Benchmark for K4Ru2OCl10 (I4/mmm)

Lattice constant c. Experiment gives 17.185 Å (296 K, X-ray diffraction) and 16.95 Å (tetragonal, single crystal, X-ray diffraction). Calculations give 17.21 Å with HSE06 and 16.88 Å with PBEsol.

Lattice constant a. Measurements give 7.122 Å (296 K, X-ray diffraction) and 7.1 Å (tetragonal, single crystal, X-ray diffraction). Calculations give 7.107 Å with PBEsol and 7.263 Å with HSE06.